{"formula": "Zn2Mg3S3Se2", "sg": "R3m", "xc": "GGA-PBEsol", "mh* (harmonic average over directions) [m0]": 0.426}
{"formula": "Bi2O2Se", "sg": "I4/mmm", "case": "at 4.5 GPa", "xc": "GGA-PBEsol", "mh* (harmonic average over directions) [m0]": 0.481, "measured": "Bi2O2Se (I4/mmm) at ambient pressure: hole mass 0.3 m_e (single crystal, transverse, ARPES)"}